DFT-PBE predicts that Al6Ga2P7N [Cm] (shear strain of +1.5% between the [001] and [010] directions) has a mean distance to the nearest neighbour of 2.236 Å and a shortest distance from Al to its first shell of neighbours of 1.953 Å.

DFT-PBE predicts that C54 TiSi2 [Fddd] (under uniaxial strain of +2.4% in the [010] direction) has a computed band gap of 0.0 eV. When unstrained TiSi2 (Fddd) is measured, the band gap is 0 eV (a metal, no gap).